DFT results

According to DFT-HSE06, In₅P₂As₂Sb in Cm, No. 8 (+0.8% [100] uniaxial strain) has a calculated smallest direct gap of 0.398 eV. At the DFT-PBEsol level, HfTiRu₂ in Fm3̄m, No. 225 (+2.4% isotropic strain within the (001) plane) shows a density of states within about 0.2 eV of the Fermi level of 0.236 states/eV per atom, a mean Fermi velocity of 4.216 10⁵ m/s, an energy relative to the unstrained cell of 24.80 meV/atom and a mean in-plane stress, positive in tension of 10.41 GPa. According to DFT (LDA), Rh3Zn2In in P4/mmm has a density of states within about 0.2 eV of the Fermi level of 0.418 states/eV per atom. According to PET-OMAD-S (machine-learned potential), Sn₂Ge₃ in R3m, No. 160 (remark: without LO-TO splitting) has a highest zone-center phonon of 258 cm⁻¹. At the DFT-PBEsol level, CsCaLaBr6 in P312 shows a lowest optical phonon at the zone centre (negative if imaginary) of 18.53 cm⁻¹, a mean electronic relative permittivity of 2.841, a long-wavelength refractive index (mean over directions) of 1.686 and a birefringence (extraordinary less ordinary index) of -0.079. According to DFT (LDA), ScI3 in R-3 (+3% biaxial strain in the (0001) plane, other dimensions held) has an energy relative to the unstrained cell of 7.847 meV/atom and a mean in-plane stress, positive in tension of 1.133 GPa. At the r2SCAN+SOC level, ScPt₂Zn in I4/mmm, No. 139 (-2.25% [100] uniaxial strain) shows a volume of 15.5 Å³ per atom. According to SCAN, Mg4ScAg in P4/mmm has a volume of 21.0 Å³ per atom. According to DFT-HSE06, Sr₄SiGeO₈ in F222, No. 22 has a bulk modulus of 87 GPa. At the DFT-HSE06 level, Ge₄RuP₄ in P1, No. 1 (-1.5% isotropic strain within the (001) plane) shows a calculated smallest direct gap of 2.014 eV, an energy relative to the unstrained cell of 6.147 meV/atom and a mean in-plane stress, positive in tension of -3.722 GPa. At the DFT-PBEsol level, CaMgS₂ in R3̄m, No. 166 (remark: without LO-TO splitting) shows a highest zone-center phonon of 313 cm⁻¹. According to rVV10, HfTiSe₂Te₂ in P3m1, No. 156 has a volume of 27.1 Å³ per atom. At the DFT-PBEsol level, MgCd3S2Se2 in Fmm2 shows a hole mass (harmonic mean over directions) of 0.324 m_e, a shear modulus (Hill average) of 16.25 GPa, a Young's modulus (Hill average) of 44.39 GPa, a Poisson's ratio (Hill average) of 0.366 and a longitudinal speed of sound in a polycrystal of 4.045 km/s. According to DFT-HSE06, thortveitite-type dimagnesium diphosphate has a calculated band gap of 7.49 eV. According to HISS+SOC, GaAlB₂P₄ in Amm2, No. 38 (same cell size and shape as GaAlB₂As₄) has a calculated smallest direct gap of 2.053 eV. According to PET-OMAD-S (machine-learned potential), Nb3Sb in Pm-3n (at 2 GPa) has a volume of 17.8 Å³ per atom. When Nb3Sb (Pm-3n) at ambient pressure is measured, the volume is 18.19 Å³/atom (diffraction).